DFT results

## Ta2O5 in Pnma
LC-ωPBE results
computed smallest direct gap: 9.723 eV
median energy of the optical transitions: 15.47 eV
measured: Ta2O5 (Amm2): band gap 4.0 eV (powder, diffuse reflectance)

## Al2In3P2N2As in Pm, no. 6, +2% uniaxial strain along [001]
DFT-r2SCAN results
lattice constant a: 6.570 Å
lattice constant b: 3.790 Å
lattice constant c: 15.97 Å
density: 4.753 g/cm³
mean distance to the nearest neighbour: 2.201 Å
shortest distance from Al to its first shell of neighbours: 1.898 Å

## Ni2RhTa in P4/mmm, no. 123
DFT-PBEsol results
lowest optical phonon at the zone centre (negative if imaginary): 127.8 cm⁻¹

## C12H11Cl3CoN6 in P-1, at 3 GPa
r2SCAN+D3(BJ) results
largest spin moment on one atom: 2.445 μB

## AlB3N4 in Amm2, no. 38
MS1 results
hole mass (harmonic mean over directions): 1.223 m_e

## SrGe4Se4S in Immm, no. 71
PET-OMat-S (machine-learned potential) results
remark: without LO-TO splitting
top optical phonon: 263 cm⁻¹

## Fe3Ni in P4/mmm
DFT-r2SCAN results
net moment: 2.31 μB per atom

## Hf4O4TeS3 in Pmm2
r2SCAN+D3(BJ) results
mean electron mass: 0.37 electron masses